First-principles data

We ran DFT-LDA on CO2 [P42/mnm] and found that its computed band gap is 6.34 eV.
We ran TASK on GaPO4 (gallium phosphate) [P6_222] and found that its computed band gap is 6.99 eV. When GaPO4 (P3121) is measured, the band gap is 7.1 eV.
We ran DFT (PBEsol) on Ca5MnSe6 [C2/m] and found that its computed band gap is 1.11 eV.
When a nanosheet of SnS2 (tin disulfide) is calculated with HSE06 hybrid DFT, the computed band gap is 2.46 eV.
We ran revTPSS on Mg2Sc6O [Fm-3m] (-3% biaxial strain in the (110) plane) and found that its computed band gap is 0.00 eV.
When LaFeSi3 [I4mm] is calculated with SCAN, the computed band gap is 0.00 eV.
We ran DD-RSH-CAM on ZrMo2O8 (zirconium molybdate) [P-3m1] (-1% uniaxial strain along [1-100]) (remark: doubtful: the step to a band edge, which was taken from another method's bands, may not hold here) and found that its computed band gap is 6.15 eV.
When NbMn2CuO6 [R3] is calculated with r2SCAN meta-GGA, the computed band gap is 0.70 eV.